Formula & Symmetry & Case & experiment & Method & Remark & Result \\
\hline
GaAl2Sb2As & No. 119 & - & - & PBE & - & mean electron mass 0.04 electron masses \\
half-Heusler TaCoSn & - & - & - & PET-OMat-S (machine-learned potential) & - & volume 17.7 Å³ per atom \\
sulvanite-type Cu3NbTe4 & - & - & a = 5.923 Å (powder) & PBEsol & - & density 6.547 g/cm³; mean distance to the nearest neighbour 2.586 Å; lattice constant a 5.861 Å; mean distance from the Nb site to its 10 nearest neighbours 2.818 Å \\
V & No. 229 & - & - & r2SCAN & - & density of states within about 0.4 eV of the Fermi level 1.513 states/eV per atom \\
HfSiC2 & P3m1 & +1.6% biaxial strain in the (0001) plane & - & PBE & doubtful & hole mass (harmonic mean over directions) 3.244 m_e \\
CdTe & - & +1.5% equibiaxial strain in (001) & unstrained CdTe (F-43m): volume = 34.01 Å³/atom (diffraction) & PBEsol & - & volume 34.5 Å³ per atom \\
AlMoC2 & No. 187 & - & - & PBEsol & - & density 5.364 g/cm³; mean distance to the nearest neighbour 2.010 Å; lattice constant a 3.481 Å; lattice constant c 4.334 Å; mean distance from the Mo site to its 4 nearest neighbours 2.049 Å \\
ScAuGe & P63mc & at 5 GPa & - & r2SCAN & doubtful & density of states within about 0.2 eV of the Fermi level 0.139 states/eV per atom \\